DFT results

When GeTe (Fm-3m) is measured, the volume is 26.81 Å³/atom (diffraction). According to PET-MAD-S 1.6 (machine-learned potential), α-germanium telluride in R3m has a volume of 27.8 Å³ per atom.